r²SCAN+rVV10 gives beta-CuPd (remark: doubtful) a N(E) within ~0.2 eV of EF of 0.597 states/eV per atom.

PET-OMat-S (machine-learned potential) gives Co3Ti3Ge2Si (space group P-62m, #189) a V/N of 13.5 Å3/atom.

PBE predicts that ZrHfSi2O8 (space group I-4m2, #119) has a length of lattice vector a of 6.649 Å, a cell parameter along the c axis of 6.018 Å, a crystal density of 5.666 g cm⁻³, a mean nearest-neighbour distance of 1.723 Å, a shortest Zr–neighbor distance in the first coordination shell of 2.145 Å and a maximum first-shell Zr–neighbour separation r_max of 2.286 Å.

LDA predicts that Ge2OF2 (space group C2/m) has a harmonic mean of the directional hole effective masses of 0.863 m₀.

PET-OMAD-S (machine-learned potential) predicts that AlInSb2 (space group P-4m2) (+1.5% uniaxial strain along [001]) (remark: without LO-TO splitting) has a highest Γ-point phonon frequency of 302 cm-1.

GFN1-xTB (tight binding) gives GeSi2N4 (space group P2_1/m, #11) (+2% biaxial strain in the (001) plane, other dimensions held) an energy relative to the unstrained structure of 11.16 meV per atom and an average in-plane stress (σxx + σyy)/2 (tensile > 0) of 7.266 GPa.

PBE+D3(BJ) gives As2Se3 (space group C2/m, #12) (+4.5% biaxial strain in the (100) plane, other dimensions held) a calculated band gap of 0.28 eV. In the lab, unstrained As2Se3 (phase not stated) shows an optical gap of 1.78 eV (single crystal, 298 K, photon energy where absorption coefficient is 100 cm-1).

r²SCAN predicts that Ga2NP (space group P3m1, #156) (+1.2% uniaxial strain along [0001]) has a length of lattice vector a of 3.506 Å, a cell parameter along the c axis of 5.906 Å, a crystal density of 4.872 g cm⁻³, a mean nearest-neighbour distance of 2.074 Å, a shortest N–neighbor distance in the first coordination shell of 1.968 Å and a maximum first-shell N–neighbour separation r_max of 2.102 Å.

LDA gives BP (space group P-6m2) (+2% biaxial strain in the (0001) plane) a V/N of 16.1 Å3/atom. As measured, unstrained BP (F-43m) has a volume of 11.68 Å³/atom (diffraction).

PBEsol predicts that AlLaO3 (space group P3m1, #156) (remark: doubtful: it includes the strain energy of another functional's geometry) has an enthalpy of formation of -2.78 eV atom⁻¹. When La2Al2O6 (R-3c) is measured, the formation enthalpy is -3588 kJ/mol (298 K).

PET-MAD-S 1.6 (machine-learned potential) gives AgLi4F5 (space group R-3m, #166) an enthalpy of formation of -2.77 eV atom⁻¹.

GFN1-xTB (tight binding) predicts that CaF2-type CoSi2 has an isotropic shear modulus μ (Hill approximation) of 42.28 GPa, a Hill-averaged Young's modulus of 117.3 GPa, an elastic constant C11 of 215.9 GPa, an elastic constant C12 of 152.6 GPa, an elastic constant C44 of 51.30 GPa and a polycrystalline Poisson's ratio ν (Hill average) of 0.387. Experimentally, it has a Young's modulus of 160 GPa, a C11 of 225 GPa (single crystal, 298 K, ultrasonic), a C12 of 138 GPa (single crystal, 298 K, ultrasonic) and a C44 of 84 GPa (single crystal, 298 K, ultrasonic).

LDA gives TiSi (space group Cmmm) (+1% biaxial strain in the (001) plane) a N(E) within ~0.2 eV of EF of 0.538 states/eV per atom, an energy relative to the unstrained structure of 1.952 meV per atom and an average in-plane stress (σxx + σyy)/2 (tensile > 0) of 2.175 GPa.

PBEsol predicts that Pt2NCl (space group P-4m2, #115) (-1.6% biaxial strain in the (001) plane) has a strain along the (001) plane normal of 1.629 %.

PBE predicts that antiperovskite Mn3GaC (space group Pm-3m) has a magnetic moment per atom of 0.81 μB per atom. When it is measured, the saturation moment per atom is 0.6622 μB (powder, in a saturating field, 4.2 K, high-field magnetisation).

PBEsol predicts that zinc-blende SiGe (space group F-43m, #216) has an incompressibility of 81 GPa.